{"formula": "monoclinic K₄TlInCl₆", "sg": "C2/m", "case": "+0.5% biaxial strain in the (010) plane", "xc": "r2SCAN", "strain-induced change in total energy [meV per atom]": 0.158, "average in-plane stress (σxx + σyy)/2 (tensile > 0) [GPa]": 0.158}
{"formula": "Pt4PdFe7", "sg": "P-1", "xc": "PET-OMat-S (machine-learned potential)", "wavenumber of the lowest-lying optical phonon at the Brillouin zone centre (negative if imaginary) [cm-1]": 77.34}
{"formula": "orthorhombic Fe₅CoGa₂", "sg": "Pbam", "xc": "PBEsol", "total magnetic moment per atom [Bohr magnetons per atom]": 1.63}
{"formula": "CS2", "sg": "Cmce", "case": "at 4 GPa", "xc": "LDA", "wavenumber of the lowest-lying optical phonon at the Brillouin zone centre (negative if imaginary) [cm-1]": 79.03}
{"formula": "AuZrPO5", "sg": "C2/c", "case": "on the lattice of AgZrPO5", "xc": "HSE06", "calculated minimum direct energy gap [eV]": 3.554}
{"formula": "C5H14ClN3", "sg": "P21/c", "case": "at 8 GPa", "xc": "HSE06+D3", "atomic volume [Å³/atom]": 6.6, "experimental value": "C5H14ClN3 (P21/c) at ambient pressure: volume = 8.91 Å³/atom (120 K, diffraction)"}
{"formula": "monoclinic ordered Ge₀.₅Sn₀.₅S₀.₂₅Te₀.₆₂₅Se₀.₁₂₅", "sg": "P2/m", "case": "+1.5% biaxial strain in the (001) plane", "xc": "r2SCAN", "unit-cell parameter a [Å]": 7.412, "unit cell dimension b [Å]": 4.290, "c-axis length [Å]": 13.92, "mass density [g/cm3]": 5.896, "⟨dNN⟩ [Å]": 2.942, "longest center-to-vertex distance in the S coordination polyhedron [Å]": 2.852}
{"formula": "tetragonal RuAl₂", "sg": "I4/mmm", "case": "+1.5% biaxial strain in the (100) plane", "xc": "SCAN", "strain-induced change in total energy [meV per atom]": 6.314, "average in-plane stress (σxx + σyy)/2 (tensile > 0) [GPa]": 5.151}
{"formula": "CO2", "sg": "Pbcn", "case": "at 4 GPa", "xc": "r2SCAN+D3(BJ)-ATM", "atomic volume [Å³/atom]": 11.5, "experimental value": "CO2 (Pa-3) at ambient pressure: volume = 14.82 Å³/atom (150 K, diffraction)"}
{"formula": "rhombohedral ordered Na₀.₈K₀.₂I", "sg": "R3̄m", "xc": "HSE06", "mass density [g/cm3]": 3.507, "⟨dNN⟩ [Å]": 3.286, "unit-cell parameter a [Å]": 4.668, "c-axis length [Å]": 57.62, "average nearest-neighbor distance at the 6-coordinate K site [Å]": 3.500}
{"formula": "monoclinic ordered GaP₀.₅As₀.₅", "sg": "Cm", "case": "+2% biaxial strain in the (010) plane", "xc": "PET-OMat-S (machine-learned potential)", "atomic volume [Å³/atom]": 23.0}
{"formula": "orthorhombic MgCdHgTe₃", "sg": "C222₁", "xc": "PBEsol+D3(BJ)", "atomic volume [Å³/atom]": 33.2}